{"formula": "InGa2AlSb4", "sg": "I-4", "xc": "r²SCAN", "volume per atom [A^3/atom]": 30.5}
{"formula": "TiVS4", "sg": "P2/m", "case": "using the HfVS4 cell parameters", "xc": "PBEsol+DMFT", "largest screened d-shell local moment in the paramagnetic phase [μB]": 0.960, "highest instantaneous on-site magnetic moment of the d electrons [μB]": 1.913, "mass enhancement m*/m": 1.796}
{"formula": "CdAl2SeTe3", "sg": "P1", "xc": "PET-OMat-S (machine-learned potential)", "wavenumber of the lowest-lying optical phonon at the Brillouin zone centre (negative if imaginary) [1/cm]": 50.55}
{"formula": "NaLuTe2", "sg": "R-3m", "xc": "LDA", "theoretical lowest direct band-gap energy E_dir [eV]": 2.141}
{"formula": "NaSrAs", "sg": "F-43m", "xc": "SCAN", "volume per atom [A^3/atom]": 31.0, "experiment": "NaSrAs (P-62m): volume = 27.04 Å³/atom (diffraction)"}
{"formula": "Cd4SSe2Te", "sg": "R3m", "case": "(10-10) in-plane biaxial strain of -1%", "xc": "Stillinger-Weber (force field)", "wavenumber of the lowest-lying optical phonon at the Brillouin zone centre (negative if imaginary) [1/cm]": 44.85}
{"formula": "BaSrCaF6", "sg": "Imm2", "xc": "G0W0+BSE", "electron–hole binding energy of the lowest direct excitonic state [eV]": 1.194, "excitation energy of the lowest-lying bright excitonic state [eV]": 8.881, "589 nm refractive index with excitonic contributions included": 1.507, "experiment": "BaSrCaF6 (alloy, Fm-3m): refractive index = 1.4458 (at 1539 nm, prism critical-angle refractometry)"}
{"formula": "CsCoS2", "sg": "Immm", "xc": "MACE-MPA-0 (machine-learned potential)", "remark": "doubtful: it relaxed to a cell whose proportions differ from the given one's by over 8%", "wavenumber of the lowest-lying optical phonon at the Brillouin zone centre (negative if imaginary) [1/cm]": 21.75}
{"formula": "MgCu2GeSe4", "sg": "I-42m", "case": "uniaxial strain ε = -1.5% along [001]", "xc": "r²SCAN", "remark": "without LO-TO splitting", "maximum zone-center phonon frequency (no LO-TO splitting) [1/cm]": 287}
{"formula": "InGaSbAs", "sg": "P4/nmm", "xc": "r²SCAN", "wavenumber of the lowest-lying optical phonon at the Brillouin zone centre (negative if imaginary) [1/cm]": 37.28}
{"formula": "AgCu2Al", "sg": "Pmm2", "xc": "PBEsol", "compression modulus [GPa]": 135}
{"formula": "Ti3C2Al", "sg": "P6_3/mmc", "xc": "PET-OMAD-S (machine-learned potential)", "volume per atom [A^3/atom]": 12.4}
{"formula": "Ti5Pd", "sg": "Cmmm", "case": "+3% strain along the [100] axis, no transverse cell relaxation", "xc": "PBEsol", "wavenumber of the lowest-lying optical phonon at the Brillouin zone centre (negative if imaginary) [1/cm]": 49.59}
{"formula": "delafossite AgAlO2", "sg": "R-3m", "case": "(0001) in-plane biaxial strain of +1.6%", "xc": "rVV10", "strain energy E_s [meV atom⁻¹]": 5.761, "mean in-plane stress σ_∥ (positive = tensile) [GPa]": 5.177}
{"formula": "Nb2BAs", "sg": "P6_3/mmc", "xc": "PBEsol", "electrical resistivity at 300 K [uOhm cm]": 26.1}
{"formula": "K2CaMgF6", "sg": "Fm-3m", "xc": "r²SCAN", "D_calc [g/cc]": 2.901, "mean nearest-neighbor separation [Å]": 2.198, "length of lattice vector a [Å]": 8.375, "average of the 12 shortest interatomic distances from the K site [Å]": 2.963}